Task: estimate the DFT-LDA result for MgYAuGa [F-43m] (uniaxial strain ∥ [110]: +2%).
Answer: volume per atom 19 Å^3/atom

Task: estimate the TM result for Ruddlesden–Popper Sr4Ti3O10 (-0.5% biaxial strain parallel to (001)).
Answer: E(ε) − E(0) 0.815 meV atom⁻¹ and direction-averaged in-plane stress σ_ip (positive for tension) -1.746 GPa

Task: estimate the MACE-MPA-0 (machine-learned potential) result for Sc2Zr2Au [I4/mmm].
Answer: lowest optical-branch frequency at the BZ center (negative for an imaginary mode) 64.94 1/cm

Task: estimate the PET-MAD-S 1.6 (machine-learned potential) result for Li2CuBi [Cmcm].
Answer: E_f -0.3 eV atom⁻¹

Task: estimate the HSE12s result for Ga5N4As [I-4m2].
Answer: electronic density of states near the Fermi level (within about 0.2 eV) 0.052 states/eV per atom

Q: What does HSE give for SrAuGa2Sn [Imm2] (remark: doubtful: it includes the strain energy of another functional's geometry)?
A: The E_f is -0.5 eV atom⁻¹.

Q: What does GGA-PBEsol give for PbB2SnO6 [R-3] (+3% uniaxial strain along [0001], other dimensions held)?
A: The E(ε) − E(0) is 3.870 meV atom⁻¹ and the axial stress under uniaxial loading (tensile positive) is 3.369 GPa.

Task: estimate the HSE result for Ti5NbCN5 [P3m1].
Answer: E_f -1.6 eV atom⁻¹

Task: estimate the MACE-MPA-0 (machine-learned potential) result for KZnP [P63/mmc] (on the lattice of RbZnP) (remark: without LO-TO splitting).
Answer: highest optical phonon frequency at Γ 264 1/cm

Q: What does SOGGA give for NiAs-type IrSn [P63/mmc]?
A: The lowest optical-branch frequency at the BZ center (negative for an imaginary mode) is 108.9 1/cm.

Task: estimate the r²SCAN+D3(BJ) result for gallium(I) iodide [C2/m].
Answer: calculated energy gap 0.8 eV

In experiments on Ti2InC (P63/mmc), the density is 6.2 g/cm³ (theoretical density from lattice parameters) and a = 3.133, c = 14.1 Å (211 MAX phase, hexagonal, powder, 300 K, synchrotron XRD).
Task: estimate the r²SCAN result for Ti2InC MAX phase.
Answer: ρ 6.156 g/cm^3, average nearest-neighbor distance 2.347 Å, cell parameter a 3.132 Å, c lattice constant 14.14 Å and mean distance between the carbon site and the 6 closest atoms 2.122 Å

Q: What does r²SCAN give for chalcopyrite CuBSe2 (uniaxial strain ∥ [110]: +1.5%)?
A: The E(ε) − E(0) is 1.631 meV atom⁻¹ and the axial stress under uniaxial loading (tensile positive) is 2.038 GPa.

Q: What does rVV10 give for SbSeCl [C2/m] (+2% biaxial strain in the (100) plane)?
A: The volume per atom is 29 Å^3/atom.

Task: estimate the GGA-PBEsol result for VHfCN [I41md].
Answer: volume per atom 10 Å^3/atom

Experiment gives HfS2 (CdI2 type, P-3m1) a static permittivity of 23.1 (in the basal plane, 298 K, infrared reflectance).
Q: What does GGA-PBEsol give for hafnium disulphide [P21/c] (remark: doubtful)?
A: The static dielectric constant κ is 22.